DFT (r2SCAN) run on AlRhTaTi in P4mm, #99 finished: minimum optical phonon frequency ω_min at the Γ point (imaginary modes negative) = 112.7 cm^-1
PET-MAD-S 1.6 (machine-learned potential) run on aluminum antimonide, (110)-plane biaxial strain: -3% finished: ΔE vs. the undeformed cell = 17.70 meV per atom, mean biaxial stress (tension positive) = -3.305 GPa
GW (G₀W₀@PBE) run on zinc-blende GaAs in F-43m, +2.4% uniaxial strain along [110] finished: theoretical E_gap = 0.91 eV; vs experimental value: unstrained GaAs (zincblende, F-43m): band gap 1.43 eV
rSCAN run on ordered PbS0.5Se0.5 in P3m1, #156 finished: theoretical E_gap = 0.61 eV; vs experimental value: PbS0.5Se0.5 (alloy, Fm-3m): band gap 0.33 eV (300 K)
DFT-PBE run on ordered Cs0.75Rb0.25Br in Pm-3m, #221 finished: average volume per atom = 48.9 Å3/atom
PET-OMAD-S (machine-learned potential) run on AgSn in P-3m1, on the lattice of AgAl finished: minimum optical phonon frequency ω_min at the Γ point (imaginary modes negative) = 51.29 cm^-1
revPBE run on B3 beryllium sulphide, pressurized to 6 GPa finished: average volume per atom = 13.9 Å3/atom
optB86b-vdW run on rocksalt scandium monosulfide finished: theoretical E_gap = 0.00 eV; vs experimental value: band gap 0 eV (metallic, no gap)
DFT-PBEsol run on B3 beryllium selenide, pressurized to 12 GPa finished: bulk modulus B = 124 GPa; vs experimental value: BeSe (zinc blende (B3), F-43m) at ambient pressure: bulk modulus 92.2 GPa (powder, 300 K)
DFT-PBEsol run on rocksalt rubidium chloride finished: bulk modulus B = 17 GPa; vs experimental value: bulk modulus 15.6 GPa (ultrasonic)
DFT (r2SCAN) run on PtCoO2 in R-3m, +3% biaxial strain in the (0001) plane finished: intraband plasma frequency ω_p (isotropic average) = 4.715 eV, intraband plasma frequency ω_p (E ∥ ab) = 5.774 eV, direction-averaged ρλ = 23.03 10⁻¹⁶ Ω m², ρ_0λ within the basal plane = 15.36 10⁻¹⁶ Ω m², ΔE vs. the undeformed cell = 25.94 meV per atom, mean biaxial stress (tension positive) = 12.68 GPa
DFT (r2SCAN) run on platinum finished: electron-phonon resistivity at 300 K = 10.6 micro-ohm cm; vs experimental value: resistivity 10.7 μΩ cm (printed as conductivity)
DFT-PBEsol run on AlIn2N2As in I-4m2, #119 finished: mass density = 5.932 g/cm^3, average nearest-neighbor distance = 2.149 Å, a-axis length = 3.659 Å, cell parameter along the c axis = 15.03 Å, average distance from the N site to its 4 nearest neighbors = 2.091 Å
HSE06@PBE run on monoclinic gallium sesquisulfide finished: theoretical E_gap = 2.94 eV; vs experimental value: band gap 3.2 eV
PET-OMAD-S (machine-learned potential) run on ScInSi2O7 in C2 finished: average volume per atom = 11.8 Å3/atom
DFT-PBEsol run on B2AsSb in R3m, #160, (11-20)-plane biaxial strain: +1.5% (remark: without LO-TO splitting) finished: highest Γ-point phonon frequency = 650 cm^-1
PBE+D3 run on cubic BAs in F-43m, at 2.5 GPa finished: theoretical E_g^dir = 3.349 eV; vs experimental value: BAs (F-43m) at ambient pressure: smallest direct gap 4.12 eV (298 K, ellipsometry)
DFT-PBE run on alpha-Ta2C in P-3m1, at 6 GPa finished: average volume per atom = 13.6 Å3/atom; vs experimental value: Ta2C (P-3m1) at ambient pressure: volume 13.77 Å³/atom (293 K, diffraction)
PBE+D3(BJ) run on Sb2AlP3 in I-4m2 finished: theoretical E_gap = 0.00 eV
DFT-PBE run on L10 PtPd (remark: doubtful: it includes the strain energy of another functional's geometry) finished: mixing energy relative to Pd and Pt in the Fm-3m structure = -25.30 meV per atom
DFT-PBEsol run on ε-iron monosilicide in P2_13, #198, pressurized to 12 GPa finished: bulk modulus B = 295 GPa; vs experimental value: FeSi (B20, P213) at ambient pressure: bulk modulus 172 GPa (powder, X-ray diffraction in multianvil apparatus)
GLLB-SC run on wurtzite MgSe in P63mc, +2% biaxial strain in the (0001) plane finished: orientationally averaged effective hole mass (harmonic average) = 0.585 m₀
PET-OMAD-S (machine-learned potential) run on TaTiC2 in P4/mmm, #123 (remark: without LO-TO splitting) finished: highest Γ-point phonon frequency = 654 cm^-1
GW (G₀W₀@LDA) run on rhombohedral barium titanium oxide, (0001)-plane biaxial strain: +1% finished: theoretical E_gap = 4.06 eV; vs experimental value: BaTiO3 (P4mm): band gap 3.3 eV (n-type)